DFT results

ZrMoPd₆ [#194] | r²SCAN | mean atomic volume: 16 Å^3/atom
(SCl₃)(BF₄) [#2] | r²SCAN+D4 | mean atomic volume: 18 Å^3/atom
(CH4N2)(C2N2S4) [P1] | r²SCAN+D4 | mean atomic volume: 16 Å^3/atom
rubidium lead trichloride [#127] | r²SCAN+rVV10 | mean atomic volume: 33 Å^3/atom
Cs₂KAs [#216] | r²SCAN | mean atomic volume: 40 Å^3/atom
Li4Lu3YO8 [P-4m2] | r²SCAN | mean atomic volume: 12 Å^3/atom
Tl₄HgSeS₂ [#12] | r²SCAN+rVV10 | mean atomic volume: 30 Å^3/atom
CsLiLu₂O₄ [#166] | HSE | mean atomic volume: 15 Å^3/atom
CsAuGa [Cmce] | r²SCAN | mean atomic volume: 33 Å^3/atom
RbLu₂F₇ [#65] | GGA-PBE | mean atomic volume: 17 Å^3/atom
MgWN2 [P63/mmc] | r²SCAN | mean atomic volume: 10 Å^3/atom
NaAgC₂ [#123] | HSEsol | mean atomic volume: 18 Å^3/atom
LaCoGe3 [I4mm] | GGA-PBE | mean atomic volume: 19 Å^3/atom; vs measured: volume = 18.67 Å³/atom (diffraction)
LiDySb₂ [#129] | r²SCAN | mean atomic volume: 24 Å^3/atom
TiCuSiH [#129] | r²SCAN | mean atomic volume: 11 Å^3/atom
Al₂Ti₂O₇ [#12] | r²SCAN | mean atomic volume: 11 Å^3/atom
Na₂AgMnCl₆ [#14] | r²SCAN+U | mean atomic volume: 22 Å^3/atom
ZrAl3-type MnPd₃ | GGA-PBE | mean atomic volume: 15 Å^3/atom; vs measured: volume = 14.83 Å³/atom (diffraction)
Y2FeSnO7 [C2/m] | r²SCAN+U | mean atomic volume: 12 Å^3/atom
Rb₂PbBr₆ [#225] | GGA-PBE | mean atomic volume: 38 Å^3/atom
NaLi₂AlF₆ [#86] | r²SCAN+rVV10 | mean atomic volume: 10 Å^3/atom
FeSbTe [P21/c] | r²SCAN | mean atomic volume: 21 Å^3/atom
CsRbCo2O5 [R3] | r²SCAN | mean atomic volume: 21 Å^3/atom
Ba₆Hf₅S₁₆ [#139] | r²SCAN+rVV10 | mean atomic volume: 25 Å^3/atom
Er₂Au₂In [#127] | r²SCAN | mean atomic volume: 23 Å^3/atom
BaInSn [#156] | r²SCAN | mean atomic volume: 36 Å^3/atom
Cs₂Sn₂S₅ [#15] | r²SCAN+rVV10 | mean atomic volume: 30 Å^3/atom
YVB₄ [#65] | r²SCAN | mean atomic volume: 10 Å^3/atom
Ti₂ZnB₂ [#187] | GGA-PBE | mean atomic volume: 12 Å^3/atom
K₅TlS₃ [#44] | r²SCAN+rVV10 | mean atomic volume: 33 Å^3/atom
Ca₂Fe₃O₈ [#5] | r²SCAN | mean atomic volume: 12 Å^3/atom
Li₆SrON₂ [#160] | r²SCAN | mean atomic volume: 10 Å^3/atom